| compound | space group | case | method | remark | result | observed |
|---|---|---|---|---|---|---|
| Se | P3₁21, trigonal | shear strain of +1.5% between the [112̄0] and [0001] directions | r2SCAN+D3(BJ) | - | lowest optical phonon at the zone centre (negative if imaginary) 107.0 cm⁻¹ | - |
| MgO | P3m1, trigonal | - | DFT (r2SCAN) | - | lowest optical phonon at the zone centre (negative if imaginary) 87.97 cm⁻¹ | - |
| Sb2S2Se | R-3m | - | DFT (LDA) | - | lowest optical phonon at the zone centre (negative if imaginary) 62.50 cm⁻¹ | - |
| Nb₆C₃N₂ | C2/m, monoclinic | - | DFT (r2SCAN) | - | electron-phonon coupling constant λ 0.727; electrons' mean free path at 300 K 3.561 nm | - |
| ScNi₂P₂ | P3̄m1, trigonal | - | DFT-PBEsol | - | energy of formation -0.98 eV per atom | - |
| SbAsO4 | I41/a | - | DFT (r2SCAN) | - | mean electron mass 0.56 electron masses | - |
| B-Ta2O5 | C2/c | -0.5% biaxial strain in the (001) plane | PET-OMAD-S (machine-learned potential) | - | volume 11.9 Å³ per atom | unstrained Ta2O5 (Pmmm): volume 12.73 Å³/atom (diffraction) |
| Cd₅HgS₄Te₂ | P3m1, trigonal | - | HISS | - | calculated smallest direct gap 0.743 eV; hole mass (harmonic mean over directions) 0.329 m_e | - |
| V₂Pt₃Zn | P4/mmm, tetragonal | +0.75% uniaxial strain parallel to [001] | DFT-PBEsol | without LO-TO splitting | top optical phonon 308 cm⁻¹ | - |
| ZnCd₃STe₃ | P3m1, trigonal | - | MACE-MPA-0 (machine-learned potential) | - | volume 32.6 Å³ per atom | - |
| CdZn₄S₃Te₂ | Imm2, orthorhombic | - | DFT-PBEsol | - | energy of formation -0.57 eV per atom | - |
| AgHg₂BSe₄ | I4̄, tetragonal | - | rVV10 | doubtful: it includes the strain energy of another functional's geometry | energy of formation -0.05 eV per atom | - |
| AgTlSe | Pnma, orthorhombic | - | DFT-PBEsol | - | elastic Debye temperature 145.0 K | - |
| PbSi₃Ge₄ | Pm, monoclinic | - | PET-OMat-S (machine-learned potential) | - | shear modulus (Hill average) 38.38 GPa; Young's modulus (Hill average) 94.28 GPa; Poisson's ratio (Hill average) 0.228; longitudinal speed of sound in a polycrystal 4.694 km/s; transverse speed of sound in a polycrystal 2.786 km/s; elastic Debye temperature 316.6 K | - |
| Na₅Li₃O₄ | P4̄3m, cubic | - | DFT-PBEsol | doubtful: the cell and its end members may not have kept one structure | energy of mixing from Li2O and Na2O in the Fm-3m structure 118.2 meV/atom | - |
| 1T-VSe₂ | P3̄m1, trigonal | +1% uniaxial strain parallel to [0001] | r2SCAN+D3(BJ) | without LO-TO splitting | top optical phonon 318 cm⁻¹ | - |
| Zr₂InMg | P4/mmm, tetragonal | fixed Zr₂InAl cell | BLYP | - | calculated band gap 0.00 eV | - |
| Y₂NiPtC | P4/mmm, tetragonal | - | MACE-MPA-0 (machine-learned potential) | - | bulk modulus 116 GPa | - |
| BaSrAu4Ag2Zn4 | C2/m | - | DFT (r2SCAN) | - | shortest distance from Au to its first shell of neighbours 2.596 Å; longest distance from Au to its first shell of neighbours 3.378 Å | - |
| TaNiCo₂Cu₂ | Imm2, orthorhombic | - | DFT-PBEsol | - | density of states within about 0.4 eV of the Fermi level 0.946 states/eV per atom; spin polarisation near the Fermi level -28.52 %; shear modulus (Hill average) 97.30 GPa; Young's modulus (Hill average) 254.9 GPa; highest zone-centre vibration of the computed cell 440.9 cm⁻¹; largest spin moment on one atom 0.729 μB | - |
| Pd₃Cu₂ | R3̄m, rhombohedral | at a pressure of 8 GPa | r2SCAN+rVV10 | - | density of states within about 0.2 eV of the Fermi level 0.799 states/eV per atom | - |
| TaGeSi | I4mm | - | HISS | - | calculated band gap 0.00 eV | TaGeSi (phase not stated): band gap 0 eV (metallic, no gap) |
| ZrGeO₄ | Cmmm, orthorhombic | biaxial ε_∥ = -1.5%, (010) plane | DFT-PBEsol | - | energy relative to the unstrained cell 10.77 meV/atom; mean in-plane stress, positive in tension -10.55 GPa | - |
| Sr₂MnZnO₂S₂ | Cm, monoclinic | - | r2SCAN+rVV10 | - | mean electron mass 0.29 electron masses | - |